Simulation summary

1. MoLi7 [Fm-3m]: PBE magnetic moment 0.41 μB/atom
2. RuCuCo [Imm2]: PBE magnetic moment 0.43 μB/atom
3. FePd3 [P4/mmm]: PBE (remark: not the ground state) magnetic moment 0.98 μB/atom [observed: FePd3 (Cu3Au type, Pm-3m): saturation moment per atom 1 μB (approximate value)]
4. orthorhombic ScVGe2O7 [Cmme]: PBE+U magnetic moment 0.00 μB/atom
5. cubic La2RuBiO6 [Fm-3m]: AM05 magnetic moment 0.09 μB/atom
6. orthorhombic iron monoboride [Pnma]: PBE magnetic moment 0.60 μB/atom [observed: saturation moment per atom 0.55 μB (beta-FeB type, 4 K, magnetometry)]
7. tetragonal Mn2Fe2CoNi3 [P4mm], under an applied pressure of 5 GPa: PBE (remark: doubtful) magnetic moment 0.17 μB/atom
8. orthorhombic K2CrTa5O15 [Cmmm]: PBE+U magnetic moment 0.13 μB/atom